Calculations on A15 Nb3Ge (Pm-3n) with revPBE yield a longitudinal acoustic velocity (v_L) of 5.37 km/s, a transverse sound velocity of 2.56 km/s and a Debye temperature T_D of 331 K. Experiment gives it a longitudinal speed of sound of 5.78 km/s (300 K), a transverse speed of sound of 2.9 km/s (300 K) and a Debye temperature of 302 K (calorimetric, crystalline, low-temperature limit). With LDA, we obtain for Ce3Pd3Bi4 (I-43d, cubic) a longitudinal acoustic velocity (v_L) of 3.69 km/s, a transverse sound velocity of 1.94 km/s and a Debye temperature T_D of 225 K. With MS2, we obtain for Ir (iridium) a longitudinal acoustic velocity (v_L) of 5.68 km/s, a transverse sound velocity of 3.32 km/s and a Debye temperature T_D of 454 K. In the lab, Ir (Fm-3m) shows a longitudinal speed of sound of 5380 m/s (fcc, 293 K), a transverse speed of sound of 3042 m/s, or 3.042 km/s (polycrystal, 293 K) and a Debye temperature of 420 K (calorimetric, fit of specific heat). With optB88-vdW, we obtain for Mo3Sb7 (Im-3m) a longitudinal acoustic velocity (v_L) of 4.57 km/s, a transverse sound velocity of 2.48 km/s and a Debye temperature T_D of 290 K. When it is measured, the Debye temperature is 283 K (polycrystal, calorimetric, relaxation calorimetry). Calculations on TiRh3 (Pm-3m) with r²SCAN+rVV10 yield a longitudinal acoustic velocity (v_L) of 6.51 km/s, a transverse sound velocity of 3.67 km/s and a Debye temperature T_D of 502 K. When it is measured, the Debye temperature is 526 K (calorimetric). With PBE, we obtain for ThCr2Si2-type BaPd2As2 (I4/mmm) a longitudinal acoustic velocity (v_L) of 3.77 km/s, a transverse sound velocity of 2.06 km/s and a Debye temperature T_D of 243 K. In experiments on BaPd2As2 (ThCr2Si2-type tetragonal, I4/mmm), the Debye temperature is 137 K (single crystal, calorimetric, specific heat). With revPBE, we obtain for kagome Fe3Sn2 a longitudinal acoustic velocity (v_L) of 4.59 km/s, a transverse sound velocity of 2.61 km/s and a Debye temperature T_D of 338 K. With r2SCAN, we obtain for NaTl-type LiIn a longitudinal acoustic velocity (v_L) of 3.60 km/s, a transverse sound velocity of 1.97 km/s and a Debye temperature T_D of 230 K. Calculations on wurtzite BeO (P63mc) with revTPSS yield a longitudinal acoustic velocity (v_L) of 11.9 km/s, a transverse sound velocity of 7.21 km/s and a Debye temperature T_D of 1239 K. In the lab, it shows a longitudinal speed of sound of 12.391 km/s (wurtzite, 298 K, Hill average of single-crystal elastic constants, ultrasonic pulse), a transverse speed of sound of 7280 m/s (porosity 0.006) and a Debye temperature of 1260 K (hexagonal). Calculations on B1 sodium bromide with AM05 yield a longitudinal acoustic velocity (v_L) of 3.25 km/s, a transverse sound velocity of 1.87 km/s and a Debye temperature T_D of 205 K. In experiments on it, the longitudinal speed of sound is 3.355 km/s (rock salt, 295 K, Hill average of single-crystal elastic constants, ultrasonic pulse), the transverse speed of sound is 1.912 km/s (rock salt, 300 K, Hill average of single-crystal elastic constants, ultrasonic pulse) and the Debye temperature is 224 K (NaCl structure, 298 K, from elastic constants). With r²SCAN+rVV10, we obtain for O3-LiVO2 a longitudinal acoustic velocity (v_L) of 7.69 km/s, a transverse sound velocity of 4.55 km/s and a Debye temperature T_D of 724 K. With r²SCAN+rVV10, we obtain for CsCl-type TiFe a longitudinal acoustic velocity (v_L) of 7.36 km/s, a transverse sound velocity of 4.18 km/s and a Debye temperature T_D of 590 K. In the lab, it shows a Debye temperature of 529 K (CsCl type, Mossbauer lattice temperature from 78-295 K slope, bare Fe atom mass assumed, 57Fe Mossbauer recoil-free fraction). Calculations on rhombohedral antimony tritelluride (R-3m, rhombohedral) with PBEsol yield a longitudinal acoustic velocity (v_L) of 3.26 km/s, a transverse sound velocity of 1.92 km/s and a Debye temperature T_D of 193 K. Experimentally, it has a longitudinal speed of sound of 2.95 km/s (polycrystal, 300 K, resonant ultrasound), a transverse speed of sound of 1.75 km/s (polycrystal, 300 K, resonant ultrasound) and a Debye temperature of 157 K. With r²SCAN+D3, we obtain for BaFe2Se3 (Pnma) a longitudinal acoustic velocity (v_L) of 3.47 km/s, a transverse sound velocity of 1.90 km/s and a Debye temperature T_D of 215 K. In experiments on BaFe2Se3 (Pnma), the Debye temperature is 205 K (orthorhombic, double chains of edge-sharing FeSe4 tetrahedra, single crystal, calorimetric, heat capacity). With PBE, we obtain for B2 HfRh a longitudinal acoustic velocity (v_L) of 3.97 km/s, a transverse sound velocity of 1.35 km/s and a Debye temperature T_D of 167 K. As measured, HfRh (phase not stated) has a Debye temperature of 270 K (calorimetric, annealed 3 h at 1600 C). Calculations on auricupride (Cu3Au) with vdW-DF-cx yield a longitudinal acoustic velocity (v_L) of 4.34 km/s, a transverse sound velocity of 2.08 km/s and a Debye temperature T_D of 293 K. In experiments on it, the Debye temperature is 285 K (ordered L1_2, calorimetric). Calculations on melonite (nickel ditelluride) with RPBE yield a longitudinal acoustic velocity (v_L) of 2.72 km/s, a transverse sound velocity of 1.43 km/s and a Debye temperature T_D of 143 K. With LAK, we obtain for LaTi2Al20 (Fd-3m, cubic) a longitudinal acoustic velocity (v_L) of 7.60 km/s, a transverse sound velocity of 4.62 km/s and a Debye temperature T_D of 588 K. With PBE, we obtain for Ge (germanium) a longitudinal acoustic velocity (v_L) of 4.87 km/s, a transverse sound velocity of 3.00 km/s and a Debye temperature T_D of 340 K. Measurements on it find a longitudinal speed of sound of 5400 m/s (low frequency), a transverse speed of sound of 3.1 km/s (293 K) and a Debye temperature of 374 K. With RPBE, we obtain for Nd3Ni13B2 (P6/mmm, hexagonal) a longitudinal acoustic velocity (v_L) of 5.19 km/s, a transverse sound velocity of 2.81 km/s and a Debye temperature T_D of 389 K. In experiments on it, the Debye temperature is 285.9 K (calorimetric). Calculations on Cu3Mg(OH)6Cl2 (P-3m1, trigonal) with rVV10 yield a longitudinal acoustic velocity (v_L) of 5.03 km/s, a transverse sound velocity of 2.80 km/s and a Debye temperature T_D of 413 K. With PBE, we obtain for LaIn3 (Pm-3m, cubic) a longitudinal acoustic velocity (v_L) of 3.44 km/s, a transverse sound velocity of 1.92 km/s and a Debye temperature T_D of 211 K. Experimentally, LaIn3 (Pm-3m) has a Debye temperature of 170 K (AuCu3 type, calorimetric, fit to heat capacity over 7-300 K). With LAK, we obtain for Cu (copper) a longitudinal acoustic velocity (v_L) of 4.89 km/s, a transverse sound velocity of 2.45 km/s and a Debye temperature T_D of 343 K. Experimentally, it has a longitudinal speed of sound of 4.6 km/s (commercially pure copper M2), a transverse speed of sound of 2.26 km/s (polycrystal, 293 K) and a Debye temperature of 343 K (calorimetric, low temperature). Calculations on TlGaTe2 (thallium gallium ditelluride) (I4/mcm, tetragonal) with PBE yield a longitudinal acoustic velocity (v_L) of 2.31 km/s, a transverse sound velocity of 1.30 km/s and a Debye temperature T_D of 133 K. When TlGaTe2 (I4/mcm) is measured, the Debye temperature is 155 K (TlSe type). Calculations on rock-salt europous oxide with vdW-DF3-opt2 yield a longitudinal acoustic velocity (v_L) of 4.75 km/s, a transverse sound velocity of 2.78 km/s and a Debye temperature T_D of 364 K. In experiments on EuO (Fm-3m), the Debye temperature is 350 K. With r²SCAN+D3, we obtain for Ba2BiFeS5 (Pnma, orthorhombic) a longitudinal acoustic velocity (v_L) of 3.59 km/s, a transverse sound velocity of 2.06 km/s and a Debye temperature T_D of 225 K. Calculations on α-dicobalt silicate with PBEsol yield a longitudinal acoustic velocity (v_L) of 6.64 km/s, a transverse sound velocity of 3.29 km/s and a Debye temperature T_D of 508 K. Experiment gives Co2SiO4 (Pnma) a longitudinal speed of sound of 7.004 km/s (olivine, single crystal, 298 K, Hill average of single-crystal constants, resonance), a transverse speed of sound of 3.621 km/s (300 K, isotropic average from elastic moduli) and a Debye temperature of 551 K (300 K, from elastic constants, derived from measured elastic moduli at T). With r²SCAN+rVV10, we obtain for BaMn2As2 (barium manganese arsenide) (I4/mmm, tetragonal) a longitudinal acoustic velocity (v_L) of 4.07 km/s, a transverse sound velocity of 2.36 km/s and a Debye temperature T_D of 272 K. When it is measured, the Debye temperature is 246 K (tetragonal ThCr2Si2-type, calorimetric, low-temperature heat capacity). With BEEF-vdW, we obtain for LaOs4Sb12 (Im-3, cubic) a longitudinal acoustic velocity (v_L) of 4.18 km/s, a transverse sound velocity of 2.36 km/s and a Debye temperature T_D of 265 K. Experiment gives it a Debye temperature of 270 K (single crystal, calorimetric, relaxation calorimetry). With BEEF-vdW, we obtain for KCl (muriate of potash) a longitudinal acoustic velocity (v_L) of 4.01 km/s, a transverse sound velocity of 2.28 km/s and a Debye temperature T_D of 229 K. In experiments on KCl (Fm-3m), the longitudinal speed of sound is 4.09 km/s, the transverse speed of sound is 2.18 km/s (sylvite, isotropic polycrystal average) and the Debye temperature is 235 K (limit as T approaches 0 K). With revTPSS, we obtain for Sr (Fm-3m) a longitudinal acoustic velocity (v_L) of 2.71 km/s, a transverse sound velocity of 1.54 km/s and a Debye temperature T_D of 128 K. As measured, it has a longitudinal speed of sound of 2780 m/s (α (Cu type, fcc)), a transverse speed of sound of 1.45 km/s and a Debye temperature of 147 K (0 K, calorimetric). Calculations on Li2Pd3B (P4332) with r2SCAN yield a longitudinal acoustic velocity (v_L) of 4.82 km/s and a Debye temperature T_D of 294 K. Experimentally, it has a Debye temperature of 228 K (calorimetric, specific heat).